At the PBEsol level, AlGaZnO4 (R3m) (remark: without LO-TO splitting) shows a highest Γ-point phonon frequency of 731 cm-1.

According to PET-OMAD-S (machine-learned potential), CaMg2Sb2 (P-3m1) (remark: without LO-TO splitting) has a highest Γ-point phonon frequency of 240 cm-1.

When HfPtSi (Pnma) is measured, the volume is 15.91 Å³/atom (diffraction). At the r2SCAN level, HfPtSi (Pnma) shows a volume per atom of 16.0 A^3/atom.

At the PBEsol level, Cd4SbAsBr2 (I-4) (on the lattice of Cd4SbAsI2) shows a lowest optical-branch frequency at the BZ center (negative for an imaginary mode) of 11.38 cm-1.

According to MACE-MPA-0 (machine-learned potential), Au2CuSbSe4 (I-42m) (pressure: 1.5 GPa) has a lowest optical-branch frequency at the BZ center (negative for an imaginary mode) of 10.39 cm-1.

At the PBEsol level, Zn4SSeTe2 (P3m1) shows a volume per atom of 24.3 A^3/atom.

According to PET-OMat-S (machine-learned potential), Mo2PtCu (Pmm2) has an E_form of -0.05 eV/atom.

At the r2SCAN level, BaPtInSn2 (Imm2) shows a volume per atom of 27.1 A^3/atom.